Simulation summary

Crystal & Symmetry & System & Functional & Result & measured \\
\hline
Cs3As2Br9 & P-3m1 & - & r2SCAN+rVV10 & crystallographic density D_x 4.46 g/cm3; formation energy with respect to competing phases -55 meV atom⁻¹; E_coh 2.80 eV/atom & - \\
V2TiC3 & P-3m1 & - & r2SCAN & crystallographic density D_x 5.54 g/cm3; formation energy with respect to competing phases 42 meV atom⁻¹; E_coh 6.83 eV/atom; D(E_F) 0.42 per eV per atom & - \\
ZnO2H2 & Cmc21 & without spin polarization & r2SCAN+rVV10 & computed band gap E_g 2.82 eV & - \\
CsZn2BO3F2 & P321 & - & r2SCAN+rVV10 & V/N 17.1 Å³ per atom & - \\
Ba2AsCl & Fd-3m & - & HSE06 & computed direct gap E_g^dir 1.69 eV & - \\
Co2TaB3 & P6/mmm & - & r2SCAN & V/N 9.0 Å³ per atom & - \\
ordered MnSb0.75As0.25 & P-6m2 & - & r2SCAN & crystallographic density D_x 6.63 g/cm3; formation energy with respect to competing phases 29 meV atom⁻¹; E_coh 3.19 eV/atom; D(E_F) 0.42 per eV per atom & - \\
ScHfW6N2 & P4mm & - & r2SCAN & bulk modulus 282 GPa & - \\
ordered Cs0.5Li0.5F & C2/c & - & PBE & bulk modulus 26 GPa & - \\
Sc4GdKS6 & P-3m1 & - & r2SCAN & modulus of elasticity in shear 45 GPa; E-modulus 115 GPa & - \\
ReBaO3Cl3 & Cc & - & r2SCAN+rVV10 & crystallographic density D_x 4.43 g/cm3; formation energy with respect to competing phases 36 meV atom⁻¹; E_coh 4.87 eV/atom & - \\
cuprostibite (Cu2Sb) & - & - & r2SCAN & crystallographic density D_x 8.53 g/cm3; formation energy with respect to competing phases 31 meV atom⁻¹; E_coh 3.41 eV/atom; D(E_F) 0.27 per eV per atom & density 8.42 g/cm³ (cuprostibite, calculated from cell, natural mineral, X-ray) \\
Pt3Te4 & P-3m1 & - & r2SCAN+rVV10 & E_f -0.38 eV/atom & - \\
FeKO2 & I-42d & - & r2SCAN+U+rVV10 & V/N 15.4 Å³ per atom & FeKO2 (Pbca): volume 15.55 Å³/atom (diffraction) \\
KH3PO4F & P3 & - & r2SCAN+rVV10 & magnetization M 0.00 μ_B/atom & - \\
Al2GaTeBr5 & Pm & - & HSEsol & computed direct gap E_g^dir 4.10 eV; computed E_g (with SOC) 4.01 eV; crystallographic density D_x 3.50 g/cm3; formation energy with respect to competing phases 71 meV atom⁻¹ & - \\
Tl2CdO4 & Fd-3m & - & r2SCAN & V/N 15.2 Å³ per atom & - \\
CrBTeO5 & P21/m & - & r2SCAN+U & E_f -1.96 eV/atom & - \\
CoO & P63/mmc & - & r2SCAN+U & energy change from FM to the most stable non-FM ordering -61 meV per magnetic atom & - \\
ScCsSiO4 & F-43m & - & r2SCAN & electronic contribution to the dielectric constant from r2SCAN 2.57 & - \\
CrScO3 & R3c & - & r2SCAN+rVV10 & V/N 10.4 Å³ per atom & - \\
CrCdF5 & C2/c & - & r2SCAN+U & crystallographic density D_x 4.45 g/cm3; formation energy with respect to competing phases 26 meV atom⁻¹ & - \\
Ni4Sr & R-3m & - & r2SCAN & E_f 0.21 eV/atom & - \\
VCrO5 & P4/nmm & - & r2SCAN+U & V/N 13.2 Å³ per atom & - \\